First-principles data

Crystal & Space group & Case & experiment & Theory & Remark & Result \\
\hline
indium gallium arsenide InGa₇As₈ & P1 & neutral point defect V_Ga (site 7 of 7), 32-atom host supercell & - & PBE+rVV10L & doubtful & net spin moment of the cell 0.001 μB; largest spin moment on one atom 0.000 μB \\
NbW3S7Se & P3m1 & neutral Se-on-S antisite (site 2 of 7), 36-atom cell & - & PBE+D3(BJ) & - & density of states within about 0.4 eV of the Fermi level 0.192 states/eV per atom \\
Ga2 Nb1 O8 Sb1 & Cm & - & - & GGA-PBEsol & - & calculated widest gap near the Fermi level 2.475 eV; calculated gap between filled and empty levels 2.475 eV \\
aluminum indium gallium oxide AlInGa₂O₆ & R3 & - & - & GGA-PBEsol & - & bulk modulus 203 GPa \\
NbWSTe3 & P3m1 & Sb substituting for Te (site 3 of 3), 1 in 12 & - & rev-vdW-DF2 & - & density of states within about 0.4 eV of the Fermi level 0.472 states/eV per atom \\
sodium lanthanum cadmium phosphide NaLaCd₄P₄ & P2/m & (1 0 0) surface, thickness t = 21.0 Å & - & GGA-PBEsol & - & ionization potential 4.32 eV \\
Hf2 S1 Se2 Te1 & P3m1 & point defect I_Te, 1 in every 4 substituted & - & r²SCAN+D3(BJ)-ATM & doubtful & density of states within about 0.4 eV of the Fermi level 0.194 states/eV per atom \\
cubic perovskite SrNbO3 & Pm-3m & - & - & r2SCAN meta-GGA & - & density of states within about 0.4 eV of the Fermi level 0.234 states/eV per atom \\
NaLiSi4N6 & Cm & - & - & r²SCAN+D3(BJ) & - & hole mass (harmonic mean over directions) 2.217 m_e; energy of mixing from NaSi2N3 and LiSi2N3 in the Cmc21 structure 12.80 meV/atom \\
sodium indium fluoride NaInF₄ & R-3m & - & - & SevenNet-0 (machine-learned potential) & - & lowest optical phonon at the zone centre (negative if imaginary) 105.9 cm⁻¹ \\
SbAs (antimony arsenide) & R3m & (11-20) surface, thickness t = 6.1 Å & - & r²SCAN+D4 & - & ionization potential 5.07 eV \\
calcium palladium arsenide CaPd₂As₂ & - & (100) film, ca. 9 Å thick, in the ordered crystal's own setting & - & DFT-LDA & - & work function 4.39 eV \\
Mo2S3Se & Pmn21 & neutral S-on-Se antisite, 24-atom cell & Mo2S3Se (alloy, P63/mmc): optical gap 1.79 eV (1 layer, photoluminescence) & HSE06 hybrid DFT & - & calculated widest gap near the Fermi level 1.328 eV; calculated gap between filled and empty levels 1.328 eV \\
Al3 As2 P1 & I-4m2 & point defect Ga_Al (next to 4 As), 1 in every 15 substituted & - & r2SCAN meta-GGA & - & lattice constant a 3.965 Å; lattice constant c 16.82 Å; mean distance from the doped site to its 4 nearest neighbours 2.450 Å; change in volume per atom -0.030 % \\
As1 C2 P1 Te1 & - & sheet & - & GGA-PBE & - & calculated band gap 0.00 eV \\
GaAlAsSb & P3m1 & (11-20) surface, 4.2 Å film & - & DFT-LDA & - & ionization potential 5.61 eV \\
Zn4S3Se & P3m1 & neutral S-on-Se antisite, 32-atom cell & - & GGA-PBE & - & calculated widest gap near the Fermi level 1.606 eV; calculated gap between filled and empty levels 1.606 eV \\
In6Al & C2/m & - & - & GGA-PBE & - & volume 26.1 Å³ per atom \\
intermetallic KHg₂ & Imma & - & - & r²SCAN+SOC & - & density of states within about 0.2 eV of the Fermi level 0.536 states/eV per atom \\
HfSeS & P3m1 & sheet, 4 layers & - & LAK & doubtful & ionization potential 6.02 eV \\
ScAlN2 & P3m1 & neutral Al interstitial, 36-atom cell & - & GGA-PBEsol & - & largest spin moment on one atom 0.122 μB \\
LiInTe₂ (lithium indium ditelluride) & P3m1 & (11-20) surface, thickness t = 6.9 Å & - & GGA-PBE & - & surface energy 0.21 J/m² \\
C1 N4 Si2(1 0 0) surface & Aea2 & thickness t = 13.8 Å & - & PW91 & - & electron affinity 2.88 eV \\
Ge1 Sn1 Te2(0 1 0) surface & Cm & thickness t = 8.6 Å & - & GGA-PBEsol & - & mean distance to the nearest neighbour 2.821 Å; distance between the film's outermost nuclei 6.650 Å; shortest distance between two atoms 2.765 Å \\